Computed values

compound, symmetry, system, lab value, method, remark, computed E_gap [eV]
GeCrTe3, R-3, -, "band gap 0.6 eV (indirect, approximate)", DFT-LDA, -, 0.00
ScIn₂Al₃N₆, P31m, -, -, B3LYP, -, 3.82
α-GeSe, Pnma, "sheet, 2 layers", "GeSe (Pnma): band gap 1.26 eV (nanostructure, 4 layers, diffuse reflectance)", PBE0@PBE, -, 1.94
Tl₃SiF₇, P4/mbm, -, -, HSE06@PBE, -, 4.67
(112̄0) wurtzite SiGe surface, -, "9.8 Å film, hydrogen-capped", "Si0.5Ge0.5 (alloy, amorphous): optical gap 1.45 eV (film, hydrogenated a-Si,Ge:H, about 50 at.% Ge, glow discharge, Tauc plot)", r2SCAN meta-GGA, -, 1.59
ScInS₃, Cm, -, -, DFT-LDA, -, 0.95
(100) Ti₅NbN₆ surface, C2/m, 9.0 Å film, -, optB88-vdW, -, 0.00
(0001) InGaO₃ surface, R3̄, 19.1 Å film, "bulk InGaO3 (β-Ga2O3 type, C2/m): band gap 3.3 eV (approximate)", DFT (PBE), -, 1.57
(0001) alpha-Al₂O₃ surface, -, 6.5 Å film, "bulk Al2O3 (α, R-3c): band gap 8.7 eV (single crystal)", DFT-LDA, -, 5.18
As2Se3, C2/m, "sheet, 2 layers", bulk As2Se3 (amorphous): optical gap 1.76 eV (Tauc plot), PBE+rVV10L, -, 0.75
Mo₃W₃CoIr, R3, -, -, DFT-LDA, -, 0.00
Mo₃WPt₆Au₆, I4mm, -, -, r2SCAN meta-GGA, -, 0.00
TaAsP, -, "(100) film, about 12 Å thick (on the ordered crystal's own axes), with Bi for the outermost As", -, HSE03, -, 0.00
(112̄0) Pb₂SSe surface, R3̄m, 8.5 Å film, "bulk PbS0.5Se0.5 (alloy, Fm-3m): band gap 0.33 eV (300 K)", HSE06 hybrid DFT, -, 1.79
(0001) hcp Ni surface, P6₃/mmc, 8.2 Å film, "bulk Ni (Fm-3m): band gap 0 eV (a metal, no gap)", DFT (PBEsol), -, 0.00
Bi2Sb2Se3Te3, Pm, "sheet, 1 layer", -, PBE+D3(BJ), -, 0.45
CdIn4As4S, R3m, -, -, r2SCAN+D3(BJ), -, 0.00
(112̄0) Al₂AsSb surface, R3m, 12.7 Å film, -, HSE06 hybrid DFT, -, 1.35
Ba₃SrTaNbO₉, P3m1, -, -, mBJ, -, 4.07
HfSiO4, Cmmm, "(010) surface, 9.8 Å film", bulk HfSiO4 (amorphous): band gap 6.0 eV, HSE06@PBE, -, 2.99
CrB, Cmcm, "(001) surface, 8.7 Å film", "bulk CrB (orthorhombic, Bf type, Cmcm): band gap 0 eV (metallic, no gap)", DFT (PBE), doubtful, 0.00
(100) GeSiO₄ surface, P4̄2₁m, 4.3 Å film, -, PBE0@PBE, -, 5.79
In₅GaTe₅Se, -, sheet, -, PBE0@PBE, -, 2.52
CoCu, P-6m2, "(11-20) surface, 6.2 Å film", -, DFT (PBEsol), -, 0.00
orthorhombic MgSiN₂, Pna2₁, -, band gap 5.6 eV (X-ray emission and absorption), PBE+D3, -, 4.19
Sn₃Ge₅S₄Se₄, Pm, "sheet, 1 layer", -, PBE0@PBE, -, 1.90
(0001) NiSi₂ surface, P3̄m1, 10.6 Å film, -, DFT (PBEsol), -, 0.00
Al₃In₂BN₆, P1, -, -, HSE06 hybrid DFT, -, 3.54
HAlO2, -, sheet, -, r2SCAN+D3(BJ)-ATM, -, 5.08
Na6ZnGe2, C2/m, "(010) surface, 5.2 Å film", -, vdW-DF, -, 0.00
LiMgAs, F-43m, "(110) surface, 4.4 Å film", -, HSE06@PBE, -, 2.27
WNb, Cmmm, -, -, WC, -, 0.00